First-principles data

BiTaO4 (Cmmm) / AM05 / enthalpy of formation -2.08 eV atom⁻¹
PdPt3Ni4Si8 (Pm) / DFT (PBEsol) / enthalpy of formation -0.64 eV atom⁻¹
alpha-silicon nitride / r2SCAN meta-GGA (remark: doubtful: it includes the strain energy of another functional's geometry) / enthalpy of formation -1.28 eV atom⁻¹ [expt.: formation enthalpy = -828.9 kJ/mol (α)]
Al3B5Ge (Amm2, no. 38) / r2SCAN+D3(BJ) (remark: doubtful: it includes the strain energy of another functional's geometry) / enthalpy of formation 0.28 eV atom⁻¹
TaNbSb2O10 (Pm, no. 6) / r2SCAN meta-GGA (remark: doubtful: it includes the strain energy of another functional's geometry) / enthalpy of formation -2.16 eV atom⁻¹
ZrWC2 (R-3m, no. 166) / PET-OMat-S (machine-learned potential) / enthalpy of formation -0.46 eV atom⁻¹
YAlO3 (R32) / DFT (PBEsol) / enthalpy of formation -3.18 eV atom⁻¹ [expt.: YAlO3 (perovskite, Pnma): formation enthalpy = -1813.4 kJ/mol, or -3.7589 eV/atom (298 K)]
AgBGe (P63/mmc) / DFT (PBEsol) / enthalpy of formation 0.54 eV atom⁻¹
SrHgF3 (R3c, no. 161) / BLYP (remark: doubtful: it includes the strain energy of another functional's geometry) / enthalpy of formation -2.64 eV atom⁻¹
OsPt2 (Immm, no. 71) / DFT (PBEsol) (remark: doubtful: it includes the strain energy of another functional's geometry) / enthalpy of formation 0.16 eV atom⁻¹
Zn5S2Se3 (I-4m2, no. 119) / PET-OMat-S (machine-learned potential) / enthalpy of formation -0.75 eV atom⁻¹
RbFeVF6 (Imma, no. 74) / PBE+U / enthalpy of formation -3.03 eV atom⁻¹
GeTiO4 (P321, no. 150) / rev-vdW-DF2 (remark: doubtful: it includes the strain energy of another functional's geometry) / enthalpy of formation -2.33 eV atom⁻¹
HfTa2C3 (C2/m, no. 12) / DFT (PBE) / enthalpy of formation -0.80 eV atom⁻¹
RbCdBr3 (P63/mmc) / SevenNet-0 (machine-learned potential) / enthalpy of formation -1.35 eV atom⁻¹ [expt.: RbCdBr3 (Pnma): formation enthalpy = -727 kJ/mol (by solution calorimetry)]
ZrScInC (P-6m2, no. 187) / PET-OMat-S (machine-learned potential) / enthalpy of formation -0.67 eV atom⁻¹
δ-WN (P-6m2) / DFT (PBE) / enthalpy of formation -0.08 eV atom⁻¹ [expt.: formation enthalpy = -24.5 kJ/mol (δ, WC-type, 298 K)]
Sn6C5Ge (P3m1, no. 156) / SevenNet-0 (machine-learned potential) / enthalpy of formation 0.71 eV atom⁻¹
Mn3Ir3Sn2 (P4mm, no. 99) / PET-OMat-S (machine-learned potential) / enthalpy of formation -0.01 eV atom⁻¹
PtInSn (P-4m2, no. 115) / DFT (PBEsol) / enthalpy of formation -0.50 eV atom⁻¹
Al4Bi2AsSb (P-42m, no. 111) / PET-OMAD-S (machine-learned potential) / enthalpy of formation -0.05 eV atom⁻¹
Sr4AsNbO8 (C2/m, no. 12) / DFT (PBE) / enthalpy of formation -2.50 eV atom⁻¹
RuCoNiSi6 (Imm2, no. 44) / DFT (PBEsol) / enthalpy of formation -0.48 eV atom⁻¹
HfReSi (P-62m, no. 189) / r2SCAN meta-GGA / enthalpy of formation -0.84 eV atom⁻¹